Calculated properties

At the DFT-r2SCAN level, Ga3CuLa [I-4m2, tetragonal] shows a mean atomic volume of 19.0 Å³ per atom. When Ga3CuLa (I4mm) is measured, the volume is 19.17 Å³/atom (293 K, diffraction).